Simulation summary

| formula | space group | system | functional | remark | highest-frequency Γ mode without LO–TO splitting [1/cm] | experiment |
|---|---|---|---|---|---|---|
| MgZnO₂ | P4/mmm | - | LDA | without LO-TO splitting | 517 | - |
| Cs₂PtC₂ | P3̄m1 | uniaxially strained by +1.5% along [0001] | PBEsol | without LO-TO splitting | 1757 | unstrained Cs2PtC2 (P-3m1): highest zone-centre phonon = 1835 cm⁻¹ (powder, Raman) |
| dhcp aluminum | - | - | PBEsol | without LO-TO splitting | 315 | - |
| HgZnSeTe | Pmm2 | - | PBE | without LO-TO splitting | 171 | - |
| hafnium germanate | Cmmm | - | LDA | without LO-TO splitting | 821 | - |
| Ga₂SeTe₂ | - | sheet | LDA | without LO-TO splitting | 226 | - |
| Cd₂STe | P3m1 | +3% (0001) biaxial strain | MACE-MPA-0 (machine-learned potential) | without LO-TO splitting | 223 | - |
| Tc2Al | I4/mmm | -2.25% uniaxial strain along [001] | r2SCAN | without LO-TO splitting | 357 | - |
| Ru2GeSi | P21 | +1% biaxial strain in the (001) plane | PET-OMat-S (machine-learned potential) | without LO-TO splitting | 406 | - |
| cadmium bromide | R3̄m | using the CdCl₂ cell parameters | PBE+D3(BJ) | without LO-TO splitting | 175 | - |
| titanium disulfide | P3̄m1 | +1% (0001) biaxial strain | GFN1-xTB (tight binding) | doubtful: it relaxed to a cell whose proportions differ from the given one's by over 8%; without LO-TO splitting | 308 | - |
| SiSn | C2/c | -1% (001) biaxial strain | GFN1-xTB (tight binding) | without LO-TO splitting | 526 | - |
| CoNi4Si10 | I4/m | - | LDA | without LO-TO splitting | 417 | - |
| zinc-blende hafnium carbide | - | - | SevenNet-l3i5+D3(BJ) (machine-learned potential) | without LO-TO splitting | 484 | - |
| niobium phosphide | I4₁md | - | PBEsol | without LO-TO splitting | 394 | highest zone-centre phonon = 389.2 cm⁻¹ (non-centrosymmetric body-centred tetragonal (NbAs type), single crystal, 300 K, polarized micro-Raman) |
| B₃Al₂P₃As₂ | Imm2 | - | PET-MAD-S 1.6 (machine-learned potential) | without LO-TO splitting | 712 | - |
| MgCd₂ZnS₄ | P3m1 | - | SevenNet-0+D3(BJ) (machine-learned potential) | without LO-TO splitting | 346 | - |
| GeSiO₄ | Cmmm | - | MACE-MPA-0+D3(BJ) (machine-learned potential) | without LO-TO splitting | 879 | - |
| Ba₂LaTaO₆ | R3̄ | +1.5% (0001) biaxial strain | r2SCAN | without LO-TO splitting | 767 | - |
| GeIn₂S₂Te₂ | Imm2 | - | SevenNet-l3i5 (machine-learned potential) | without LO-TO splitting | 284 | - |
| NiAl₂ | P3̄m1 | +1% (0001) biaxial strain | PBEsol | without LO-TO splitting | 357 | - |
| SrAl₂TiO₆ | P4/mmm | - | rigid-ion Morse (force field) | without LO-TO splitting | 858 | - |
| tungsten ditelluride | - | sheet | PBE | without LO-TO splitting | 240 | - |
| EuSrVO4 | I4mm | - | PET-OMat-S (machine-learned potential) | without LO-TO splitting | 575 | - |